DFT results

Within PET-OMat-S (machine-learned potential), tetragonal Ta8Cd (space group I4/mmm) is found to have a shear modulus (Hill average) of 51.95 GPa, a Young's modulus (Hill average) of 141.4 GPa, an elastic constant C11 of 207.7 GPa, an elastic constant C12 of 152.6 GPa, an elastic constant C13 of 148.9 GPa and an elastic constant C33 of 215.1 GPa.
Within r²SCAN, monoclinic Au4AgIn (space group C2/m) is found to have a density of states within about 0.2 eV of the Fermi level of 0.292 states/eV per atom, a Drude plasma energy (mean over directions) of 8.017 eV and a resistivity times mean free path, ρλ (mean over directions) of 9.856 10⁻¹⁶ Ω m².
orthorhombic BaInZn2Ge (space group Imm2) was studied in SevenNet-l3i5 (machine-learned potential), where its bulk modulus equals 38 GPa.
orthorhombic Ti6Cd2Cu (space group Fmmm) was studied in HISS, where its calculated band gap equals 0.0 eV.
Within r2SCAN+SOC, Zn2InN (space group R-3m) is found to have a volume of 15 Å³/atom.
Within PET-OMAD-S (machine-learned potential), rhombohedral Zn3In2O6 (space group R3m) ((0001) biaxial strain, ε = -1.5%) is found to have a lowest optical phonon at the zone centre (negative if imaginary) of 50.67 cm⁻¹.
rhombohedral Na2InAsI6 (space group R3) was studied in GGA-PBEsol, where its bulk modulus equals 16 GPa.
orthorhombic Y2BC3 (space group Imm2) was studied in vdW-DF-cx (remark: doubtful: it includes the strain energy of another functional's geometry), where its energy of formation equals 0.0 eV/atom.
Within GGA-PBEsol, trigonal InGa3As4 (space group P3m1) is found to have a lowest optical phonon at the zone centre (negative if imaginary) of 38.72 cm⁻¹, a mean lattice thermal conductivity at 300 K of 15.77 W/(m K), a lattice thermal conductivity across the c axis at 300 K of 17.25 W/(m K), a lattice thermal conductivity along the c axis at 300 K of 12.81 W/(m K) and a mean lattice thermal conductivity at 300 K with a single isotope of each element of 15.91 W/(m K).
Within r²SCAN, orthorhombic Mo5RuRhAl (space group Pmm2) is found to have a volume of 15 Å³/atom.
orthorhombic RbSc2F7 (space group Cmmm) was studied in PET-MAD-S 1.6 (machine-learned potential), where its shear modulus (Hill average) equals 42.87 GPa, its Young's modulus (Hill average) equals 109.4 GPa, its Poisson's ratio (Hill average) equals 0.276, its longitudinal speed of sound in a polycrystal equals 6.222 km/s, its transverse speed of sound in a polycrystal equals 3.463 km/s and its elastic Debye temperature equals 472.8 K.
Within PET-OMat-S (machine-learned potential), tetragonal Hf3TaNb2Au2 (space group I4mm) is found to have a bulk modulus of 140 GPa.
rhombohedral MgAcGeBr (space group R-3m) was studied in HSE06+D3(BJ), where its lowest optical phonon at the zone centre (negative if imaginary) equals 37.91 cm⁻¹.
Within LDA, trigonal K2SiH6 (space group P-3m1) is found to have a bulk modulus of 28 GPa.
Within revTPSS, tetragonal LaRuRh2B (space group P4/mmm) is found to have an energy of formation of -0.5 eV/atom.
Within r2SCAN+SOC, ZnAu2Al (space group P63/mmc) is found to have a calculated band gap of 0.0 eV.
Within GGA-PBEsol, ZrTiSi (space group I4/mmm) is found to have a volume of 17 Å³/atom.
Within GGA-PBEsol, LaFe2Ge2 (space group I4/mmm) (+0.8% uniaxial strain along [100]) is found to have a density of states within about 0.2 eV of the Fermi level of 0.818 states/eV per atom, an energy relative to the unstrained cell of 0.415 meV/atom and a uniaxial stress, positive in tension of 1.181 GPa.
Within HSE, tetragonal Sr2InO3Cl (space group P4/nmm) is found to have a calculated smallest direct gap of 4.522 eV.
Within HSE, CsRbCaCl4 (space group I4mm) (-2.4% biaxial strain in the (001) plane) is found to have a calculated smallest direct gap of 6.524 eV.
Within HSE12s, ScNi2 (space group Fd-3m) is found to have a volume of 13 Å³/atom. Experiment gives it a volume of 13.72 Å³/atom (diffraction).
monoclinic Mg2C3 (space group C2/m) ((100) biaxial strain, ε = +3%) was studied in LDA, where its volume equals 11 Å³/atom.
Within HSE, B2 NiAl (under +1.5% shear between [110] and [001]) is found to have a density of states within about 0.2 eV of the Fermi level of 0.300 states/eV per atom, a mean Fermi velocity of 9.620 10⁵ m/s, an energy relative to the unstrained cell of 1.013 meV/atom and a shear stress of 1.832 GPa.
Within BEEF-vdW, tetragonal Sc2RuPd (space group P4/mmm) is found to have a mean Fermi velocity of 4.783 10⁵ m/s.
Within r²SCAN, orthorhombic Lu2Mn3NiGa4 (space group C222) (remark: not the ground state) is found to have a net moment of 1.1 μB/atom.
orthorhombic BaSrCaSiCl2 (space group Imm2) was studied in r2SCAN+SOC, where its volume equals 32 Å³/atom.
rhombohedral CsZnSb (space group R3m) was studied in GGA-PBEsol (remark: doubtful), where its mean electron mass equals 0.05 m_e.
trigonal Ta4Al2CN (space group P-3m1) was studied in r²SCAN, where its lattice constant a equals 3.015 Å, its lattice constant c equals 14.22 Å, its density equals 11.93 g/cm³ and its mean distance to the nearest neighbour equals 2.343 Å.
triclinic MgHgSn2As3P (space group P1) ((001) biaxial strain, ε = +2.25%) was studied in vdW-DF2, where its volume equals 31 Å³/atom.
trigonal CsKBiF6 (space group P3m1) was studied in r²SCAN, where its density of states within about 0.2 eV of the Fermi level equals 0.511 states/eV per atom.
Within r2SCAN+rVV10, ZrTiSe4 (space group P2/m) (remark: without LO-TO splitting) is found to have a top optical phonon of 287 cm-1.
Within HSE, In3P2 (space group R-3m) is found to have a lowest optical phonon at the zone centre (negative if imaginary) of 59.89 cm⁻¹.